Computed values

crystal	space group	system	method	remark	result	measured
ScInTe3	R-3m	-	r2SCAN+rVV10	-	density 5.36 g/cm³; cohesive energy per atom 3.77 eV atom⁻¹	-
AgCuSnTe4Zn(102) surface	I-4, #82	-	r2SCAN+rVV10	-	surface energy γ 0.47 J m⁻²	-
GeTe6Ti	C2/m, #12	Al_i	r2SCAN+rVV10, against HSE06's band edges	-	EC − ED 0.04 eV; acceptor ionization energy ΔEA from the valence band edge 0.52 eV; depth of the defect's deepest level from the nearer band edge 0.04 eV	-
AgTe2Tm	P-42_1m, #113	-	HSE06 hybrid DFT	4f levels left out	computed minimum vertical gap between the valence and conduction bands 1.43 eV; computed band gap in the presence of spin-orbit coupling 1.36 eV	-
Ca3Mo2O7	Cmc21	neutral Mo vacancy, Mo-rich	r2SCAN meta-GGA	-	formation energy E_f 1.62 eV	-
Pd4InAs	Pnma	(114) surface	BEEF-vdW, on RPBE's structures	-	CO adsorption energy (BEEF-vdW) -1.25 eV	-
NaCl-type MnTe(111) surface	-	-	r2SCAN meta-GGA	may be polar	surface energy γ 1.23 J m⁻²	-
CuGa3Hf3(001) surface	Cmcm, #63	-	r2SCAN meta-GGA	-	surface energy γ 1.76 J m⁻²	-
In3PTe3	Pmn2_1, #31	-	r2SCAN+rVV10	-	ΔHf -0.38 eV atom⁻¹	-
Mg2MnNb2O8	C2/c	(010) surface	r2SCAN+U	-	surface energy γ 1.07 J m⁻²	-
Cu2LiPSe4	Pmn2_1, #31	-	r2SCAN+rVV10	-	density 4.77 g/cm³; E_hull (compound itself excluded from the hull) 15 meV per atom; cohesive energy per atom 3.46 eV atom⁻¹	-
CaCo2P2	I4/mmm, #139	-	r2SCAN meta-GGA	-	shear elastic modulus 87 GPa; elastic modulus (E) 203 GPa	-
As3Be2Ge2P(11-1) surface	C2, #5	-	HSE06, as a correction to r2SCAN+rVV10	-	IP (HSE06) 5.41 eV; EA (HSE06) 4.09 eV	-
Ag2CdSiS4	I-4	-	HSE06 hybrid DFT	-	computed minimum vertical gap between the valence and conduction bands 2.71 eV	Ag2CdSiS4 (Pmn21): band gap 2.56 eV (powder, diffuse reflectance)
Ge2Ru2Th	I4/mmm, #139	-	r2SCAN meta-GGA	-	atomic volume 18.2 Å^3/atom	-
MgCl2·2H2O	C2/m, #12	-	r2SCAN+rVV10	-	bulk elastic modulus 28 GPa	-
CaO6TeTi	P312, #149	-	HSEsol	-	atomic volume 12.5 Å^3/atom	-
Ge2LiSr2(201) surface	P4/mbm, #127	-	r2SCAN meta-GGA	on (201), with the saddle 0.20 eV below the gas	r2SCAN NH3(g) dissociative chemisorption barrier 0.00 eV	-
CaGa2I6	R-3	-	r2SCAN+rVV10	-	computed band gap 2.54 eV	-
Mg2P3Rh3	Immm, #71	-	r2SCAN meta-GGA	-	ΔHf -0.72 eV atom⁻¹	-
Cu2CdSiSe4	Pmn21	-	r2SCAN+rVV10	-	shear elastic modulus 25 GPa; elastic modulus (E) 68 GPa	-
Lu16NbO64V15	I-4m2, #119	-	r2SCAN meta-GGA	-	net magnetization 0.00 Bohr magnetons per atom	-
N4ScTi3(201) surface	Cmmm, #65	-	r2SCAN meta-GGA	on (201), next to N and Ti	r2SCAN H2* dissociation barrier 0.74 eV; r2SCAN H2(g) dissociative chemisorption barrier 0.611 eV; adsorption energy ΔE_ads of H2 dissociated into neighboring fragments, calculated with r2SCAN 0.43 eV; r2SCAN TS energy for H2 dissociation relative to the gas-phase molecule and clean surface 0.61 eV	-
Hf4GaN2	Cmcm	dilute As solute	r2SCAN meta-GGA	-	E_sol(As_N) 0.01 eV; ΔH_sol(As on N site) at saturation 1.94 eV; change in supercell volume on replacing one nitrogen atom with arsenic 18.2 Å^3	-